Simulation summary

compound; symmetry; case; method; remark; result; measured
copper aluminum ditelluride (CuAlTe2); Pmm2; -; PBE0; -; computed band gap 2.33 eV; CuAlTe2 (I-42d): band gap 2.06 eV (approximate)
magnesium zinc oxide (MgZn2O3); P3m1; -; GGA-PBEsol; without LO-TO splitting; highest zone-center phonon frequency 609 cm⁻¹; -
barium orthovanadate (Ba3V2O8); R-3m; (0001) biaxial strain, ε = -1%; HSE06 hybrid DFT; -; "lattice constant a 5.751 Å; lattice constant c 21.39 Å; density 5.219 g/cm³; mean distance to the nearest neighbour 1.921 Å; shortest distance from V to its first shell of neighbours 1.688 Å; longest distance from V to its first shell of neighbours 1.706 Å"; "unstrained Ba3V2O8 (hexagonal, R-3m): density 5.14 g/cm³ (298 K); unstrained Ba3V2O8 (R-3m): a = 5.791, c = 21.321 Å (diffraction)"
intermetallic Ir2Co2PdAl5; C2/m; -; GGA-PBEsol; -; "density of states within about 0.2 eV of the Fermi level 0.413 states/eV per atom; spin polarisation near the Fermi level 7.61 %; largest spin moment on one atom 0.537 μB"; -